Computed values

## double perovskite LiLa2RuO6, -2% uniaxial strain along [100]
HSE06 results
largest spin moment on one atom: 2.118 μB
measured: unstrained LiLa2RuO6 (P21/c): ordered moment 2.2 μB (for Ru, give or take 0.2, by neutron diffraction)

## ZnCoS2 (P-4m2)
rVV10 results
largest spin moment on one atom: 1.953 μB
hole mass (harmonic mean over directions): 1.913 m_e

## GdSH (#129), at 6 GPa
PBEsol results
largest spin moment on one atom: 6.780 μB

## rock-salt neptunium monosulfide, +2.4% biaxial strain in the (001) plane
HSE06+SOC results
largest spin moment on one atom: 3.364 μB
largest orbital moment on one atom, in size: 5.111 μB
measured: unstrained NpS (Fm-3m): ordered moment 0.7 μB (for Np)

## beta-Mn2V2O7 (C2/m), -2.4% biaxial strain in the (001) plane, other dimensions held
WC+U results
largest spin moment on one atom: 4.374 μB
measured: unstrained Mn2V2O7 (alpha, triclinic, P-1): ordered moment 5.19 μB (single crystal, for Mn, 4 K, single-crystal neutron diffraction refinement)

## Cr2Al (#164), spins parallel
PBEsol results
largest spin moment on one atom: 0.000 μB
density of states within about 0.4 eV of the Fermi level: 0.637 states/eV per atom
measured: Cr2Al (β, I4/mmm): ordered moment 0.92 μB (for Cr, low-temperature limit)

## LiLu2FeO6 (R-3), spins up-up-down
r²SCANh results
largest spin moment on one atom: 2.554 μB
energy relative to the parallel start: -5.292 meV per Fe atom

## Sr2FeCuO4 (C2/m), at 4.5 GPa
PBEsol results
largest spin moment on one atom: 2.358 μB

## PuAl2 (#65)
optB86b-vdW results
largest spin moment on one atom: 4.763 μB

## C12H14MnN4O14 (#2), at 1.5 GPa
PBE0-1/3 results
largest spin moment on one atom: 4.498 μB

## VZr3Se5Te3 (#156)
HSE03 results
largest spin moment on one atom: 1.921 μB

## Cu2CrSe4 (#40)
HSE12 results
largest spin moment on one atom: 2.703 μB

## RbOsF6 (R-3m)
HSE06 results
largest spin moment on one atom: 2.352 μB

## AgMn2GaSe4 (#121), on the lattice of AgZn2GaSe4
HSE06 results
largest spin moment on one atom: 4.476 μB

## C4H12Cl2CuN20 (#104)
PBEsol+D3(BJ) results
largest spin moment on one atom: 0.600 μB

## Ag2FeSnS4 (Fmm2), +2% biaxial strain in the (001) plane, other dimensions held
PBEsol results
largest spin moment on one atom: 3.113 μB
energy relative to the unstrained cell: 6.981 meV/atom
mean in-plane stress, positive in tension: 2.554 GPa

## PbMn2F6 (#162), spins alternating (0001) planes
SCAN+rVV10 results
largest spin moment on one atom: 4.596 μB
energy relative to the ferromagnetic start: -0.92 meV per Mn atom

## BiVF6 (R-3)
HSE06 results
largest spin moment on one atom: 1.870 μB

## La2CoCrO6 (R-3)
PBEsol+U+SOC results
largest spin moment on one atom: 2.519 μB
largest orbital moment on one atom, in size: 0.021 μB

## MoF5 (C2/m)
HSE06+D3(BJ) results
largest spin moment on one atom: 0.855 μB

## KMnBiCl6 (P312)
r²SCAN0 results
largest spin moment on one atom: 4.595 μB

## NaMnAsO4 (#82), spins parallel
PBEsol+U results
largest spin moment on one atom: 3.950 μB

## VAlO3 (P63/mmc), spins parallel
mBEEF results
largest spin moment on one atom: 1.936 μB

## VMo2Se4Te2 (P3m1)
r²SCAN+rVV10 results
largest spin moment on one atom: 1.198 μB

## rutile-type copper(II) fluoride (#136)
r2SCAN results
remark: not the ground state
largest spin moment on one atom: 0.756 μB
measured: CuF2 (P21/c): ordered moment 0.75 μB (for Cu, at 1.9 K, by neutron diffraction, on a powder)

## Mn2Ag2AsS6 (#12), C2/m order with 56% unlike pairs
HSE06 results
remark: doubtful: the cells may differ in a second way, such as a distortion that only some of them made, so their differences needn't come from the stated change
largest spin moment on one atom: 3.787 μB

## CdMnSSe (#25)
TM results
largest spin moment on one atom: 4.355 μB

## Cs5CoSO2 (#123)
r2SCAN results
largest spin moment on one atom: 1.859 μB

## lithium chromium oxide (LiCrO2) (#12), +1.5% biaxial strain in the (001) plane
LDA+U results
largest spin moment on one atom: 2.795 μB
measured: unstrained LiCrO2 (R-3m): ordered moment 2.68 μB (for Cr, neutron diffraction)

## CmO2 (Fm-3m)
HSE06 results
largest spin moment on one atom: 6.027 μB

## Mg2Mn2S3Te (#160), on the lattice of Mg2Hg2S3Te
HSE06 results
largest spin moment on one atom: 4.565 μB

## CsScCuF6 (#149)
HLE17 results
largest spin moment on one atom: 0.711 μB